DFT results

CsTa3O6(SeO3)2 (space group P-3m1, trigonal) by HSE06 -> calculated electronic band gap 4.2 eV
β-cesium sulphate by rev-vdW-DF2 -> a-axis length 8.229 angstrom, b 6.233 angstrom, lattice parameter c 10.912 angstrom; vs measured: a = 8.218, b = 6.244, c = 10.916 Å (diffraction, on the paper's own axes)
elemental rubidium (space group Im-3m, cubic) by BEEF-vdW -> average volume per atom 94 Å^3/atom; vs measured: volume 88.37 Å³/atom (77 K, diffraction)
KY(TeO3)2 (space group Pnma, orthorhombic), on the r2SCAN structure by HSE06 -> calculated electronic band gap 4.2 eV
Heusler Ni2HfAl by B3LYP -> spin contribution to the Ni magnetic moment 0.00 μ_B
monoclinic sodium metathioantimonite (space group C2/c, monoclinic) by OFR2 -> formation energy per atom -0.7 eV per atom
KAg2PS4 (space group I-42m, tetragonal), on the r2SCAN structure by r2SCANh -> calculated direct gap Eg^dir 2.71 eV
FeB-type titanium monosilicide (space group Pnma, orthorhombic) by BLYP -> a-axis length 6.680 angstrom, b 3.669 angstrom, lattice parameter c 5.065 angstrom; vs measured: a = 6.55, b = 3.64, c = 4.99 Å (published cell of synthetic TiSi, on the paper's own axes)
wurtzite cadmium(II) selenide (space group P6_3mc, hexagonal) by revPBE+D3 -> a-axis length 4.306 angstrom, lattice parameter c 7.039 angstrom; vs measured: a = 6.05 Å
Ce3Pd3Bi4 (space group I-43d, cubic) by optB88-vdW -> spin contribution to the Ce magnetic moment 0.00 μ_B
B1 lanthanum monosulphide by r2SCAN+D4 -> a-axis length 5.870 angstrom; vs measured: a = 5.852 Å (fcc)
Fe3Al2Si3O12 (space group Ia-3d, cubic) by r2SCAN+rVV10 -> cohesive energy per atom 6.16 eV per atom
α-manganese(II) molybdate (space group C2/m, monoclinic) by AM05 (remark: in its own antiferromagnetic order) -> net magnetization 0.0 μB/atom
α-NiS (space group P63/mmc) by MS2 (remark: in its own antiferromagnetic order) -> net magnetization 0.0 μB/atom
hexagonal rhenium diboride (space group P6_3/mmc, hexagonal) by r2SCAN, at 300 K with vibrations -> average volume per atom 9 Å^3/atom; vs measured: volume 9.08 Å³/atom (diffraction)
L21 Ni2VGa by r2SCAN+D3 -> average volume per atom 12 Å^3/atom; vs measured: volume 12.23 Å³/atom (diffraction)
MnV2O4 (space group Fd-3m) by BLYP -> net magnetization 0.1 μB/atom; vs measured: saturation moment per atom 0.293 μB (spinel)
boron nitride (space group F-43m, cubic) by BEEF-vdW -> ωTO(Γ) 1021 cm⁻¹; vs measured: zone-centre TO phonon 132 meV (zincblende, 300 K, infrared reflectivity)
kamiokite (Fe2Mo3O8) by PBEsol -> calculated electronic band gap 0.0 eV; vs measured: optical gap 1.0 eV (taken as a direct gap, at room temperature, from a Tauc plot of absorption, on a single crystal)
platinum(IV) selenide (space group P-3m1, trigonal), on the r2SCAN structure by PBEsol with ACBN0's U's -> calculated electronic band gap 0.2 eV; vs measured: PtSe2 (1T, P-3m1): band gap 0.62 eV (film, bilayer, scanning tunneling spectroscopy)
L12 ErPt3 by PBEsol -> average volume per atom 16 Å^3/atom; vs measured: volume 16.63 Å³/atom (diffraction)
Na2Ga2GeS6 (space group Fdd2, orthorhombic) by r2SCAN+D3 -> a-axis length 12.579 angstrom, b 22.440 angstrom, lattice parameter c 7.191 angstrom; vs measured: a = 12.405, b = 22.73, c = 7.274 Å (293 K, diffraction, on the paper's own axes)
bismuthinite (bismuth sulphide) (space group Pnma, orthorhombic), on the r2SCAN+rVV10 structure by HSE06 -> calculated direct gap Eg^dir 2.01 eV; vs measured: Bi2S3 (Pnma): smallest direct gap 1.7 eV (electrodeposited film)
monoclinic copper difluoride by vdW-DF3-opt2 (remark: in its own antiferromagnetic order) -> net magnetization 0.0 μB/atom
cubic spinel trigermanium tetranitride by HSE06 -> formation energy per atom 0.0 eV per atom; vs measured: Ge3N4 (phase not stated): formation enthalpy -65.3 kJ/mol (298 K)
orthorhombic beryllium silicon nitride by r2SCAN -> G_iso 188 GPa, polycrystalline elastic modulus E 446 GPa, ν_iso 0.185, elastic constant C11 527 GPa, elastic constant C12 125 GPa, elastic constant C13 79.3 GPa
rutile-type manganous fluoride by revPBE -> incompressibility 74 GPa; vs measured: bulk modulus 88.47 GPa (rutile, 300 K, isothermal, Hill average of single-crystal constants, pulse ultrasonic)
Dy4GaSbS9 (space group Aea2) by PBE0 -> a-axis length 13.464 angstrom, b 13.819 angstrom, lattice parameter c 14.101 angstrom; vs measured: a = 13.476, b = 13.81, c = 14.011 Å (293 K, diffraction, on the paper's own axes)
beta-strontium carbodiimide by SCAN -> a-axis length 3.944 angstrom, lattice parameter c 15.091 angstrom; vs measured: a = 3.973, c = 15.028 Å (293 K, diffraction)
γ′-trinickel aluminide by PET-OMat (a learned potential that was trained on PBE), at its own relaxed structure and not DFT's -> formation energy per atom -0.4 eV per atom; vs measured: formation enthalpy -37.5 kcal/mol (L1_2)
rock-salt titanium(III) nitride by r2SCAN+rVV10 -> a-axis length 4.225 angstrom; vs measured: a = 4.23 Å
AuBe5-type ZrNi5 (space group F-43m) by r2SCAN+rVV10 -> spin contribution to the Zr magnetic moment 0.11 μ_B, spin contribution to the Ni magnetic moment 0.69 μ_B